{"formula": "scandium zirconium nitride Sc5ZrN6", "sg": "C2/m, monoclinic", "xc": "r²SCAN", "average volume per atom [A^3/atom]": 11.5}
{"formula": "magnesium cadmium zinc sulfide MgCd2ZnS4", "sg": "I-4, tetragonal", "xc": "r2SCAN+rVV10", "average volume per atom [A^3/atom]": 22.8}
{"formula": "intermetallic Cs2PdAg2", "sg": "R-3m, rhombohedral", "xc": "r²SCAN", "average volume per atom [A^3/atom]": 43.1}
{"formula": "NaZn4Sb3", "sg": "P63/mmc", "xc": "r2SCAN+rVV10", "average volume per atom [A^3/atom]": 24.3, "lab value": "volume 24.94 Å³/atom (295 K, diffraction)"}
{"formula": "rubidium copper palladium selenide RbCuPdSe5", "sg": "P21/m, monoclinic", "xc": "r²SCAN", "average volume per atom [A^3/atom]": 25.9}
{"formula": "HgSbP", "sg": "C2, monoclinic", "xc": "r2SCAN+rVV10", "average volume per atom [A^3/atom]": 26.1}
{"formula": "aluminum zirconium nitride AlZr4N3", "sg": "P63/mmc, hexagonal", "xc": "GGA-PBEsol", "average volume per atom [A^3/atom]": 13.9}
{"formula": "yttrium sulfide Y5S6", "sg": "C2/m, monoclinic", "xc": "r2SCAN+rVV10", "average volume per atom [A^3/atom]": 22.6}
{"formula": "Heusler GaVCo2", "xc": "r²SCAN", "average volume per atom [A^3/atom]": 11.7, "lab value": "volume 12.08 Å³/atom (diffraction)"}
{"formula": "barium cerium silver sulfide Ba2CeAg2S5", "sg": "C2/m, monoclinic", "xc": "r2SCAN+rVV10", "average volume per atom [A^3/atom]": 25.2}
{"formula": "iron titanium tantalum oxide FeTiTaO6", "sg": "P42nm, tetragonal", "xc": "r2SCAN+U", "average volume per atom [A^3/atom]": 10.9}
{"formula": "layered perovskite Nb2Sr2O7", "sg": "Cmc21, orthorhombic", "xc": "r²SCAN", "average volume per atom [A^3/atom]": 13.9, "lab value": "volume 13.58 Å³/atom (diffraction)"}
{"formula": "BiGaTe", "sg": "Pnma", "xc": "r2SCAN+rVV10", "average volume per atom [A^3/atom]": 31.2}
{"formula": "ytterbium silver silicide YbAgSi", "sg": "P-62m, hexagonal", "xc": "r²SCAN", "average volume per atom [A^3/atom]": 19.8, "lab value": "volume 19.04 Å³/atom (diffraction)"}
{"formula": "Mn5SiB2", "sg": "I4/mcm, tetragonal", "xc": "r²SCAN", "average volume per atom [A^3/atom]": 10.1}
{"formula": "barium tin oxide BaSn4O9", "sg": "P321, trigonal", "xc": "HSE", "average volume per atom [A^3/atom]": 16.1}
{"formula": "ZnHgSi2As4", "sg": "I-4, tetragonal", "xc": "r2SCAN+rVV10", "average volume per atom [A^3/atom]": 22.4}
{"formula": "samarium indium sulfide SmInS3", "sg": "Pmc21, orthorhombic", "xc": "r²SCAN", "average volume per atom [A^3/atom]": 23.3}
{"formula": "Zn2GeSiP4", "sg": "I-4, tetragonal", "xc": "r2SCAN+rVV10", "average volume per atom [A^3/atom]": 19.2}
{"formula": "barium copper oxide BaCu2O4", "sg": "Cmmm, orthorhombic", "xc": "r2SCAN+U", "average volume per atom [A^3/atom]": 15.7}
{"formula": "VWMnB4", "sg": "Imm2", "xc": "r²SCAN", "average volume per atom [A^3/atom]": 8.8}
{"formula": "copper cadmium selenide CuCd4Se5", "sg": "I-4, tetragonal", "xc": "r²SCAN", "average volume per atom [A^3/atom]": 26.9}
{"formula": "CuAg2AsSe4", "sg": "I-4, tetragonal", "xc": "r²SCAN", "average volume per atom [A^3/atom]": 24.3}
{"formula": "cesium tin arsenide Cs2SnAs2", "sg": "Ibam, orthorhombic", "xc": "r2SCANh", "average volume per atom [A^3/atom]": 40.3, "lab value": "volume 39.40 Å³/atom (diffraction)"}
{"formula": "nickel gallium sulfide Ni2GaS3", "sg": "Cc, monoclinic", "xc": "r²SCAN", "average volume per atom [A^3/atom]": 17.7}
{"formula": "intermetallic Hf2Bi", "sg": "I4/mmm, tetragonal", "xc": "r2SCAN+rVV10", "average volume per atom [A^3/atom]": 22.9}
{"formula": "intermetallic Lu2Y", "sg": "R-3m, rhombohedral", "xc": "r²SCAN", "average volume per atom [A^3/atom]": 30.8}
{"formula": "yttrium nickel germanide YNiGe3", "sg": "Cmmm, orthorhombic", "xc": "r²SCAN", "average volume per atom [A^3/atom]": 17.9}
{"formula": "Ti8C2N3", "sg": "C2/m, monoclinic", "xc": "r²SCAN", "average volume per atom [A^3/atom]": 11.8}
{"formula": "intermetallic Ba7Cu5", "sg": "C2/m, monoclinic", "xc": "r²SCAN", "average volume per atom [A^3/atom]": 39.6}
{"formula": "intermetallic Pr2MgNi2", "sg": "P4/mbm, tetragonal", "xc": "r²SCAN", "average volume per atom [A^3/atom]": 22.2}
{"formula": "LuOBr", "sg": "P4/nmm", "xc": "rev-vdW-DF2", "average volume per atom [A^3/atom]": 19.7, "lab value": "volume 19.73 Å³/atom (293 K, diffraction)"}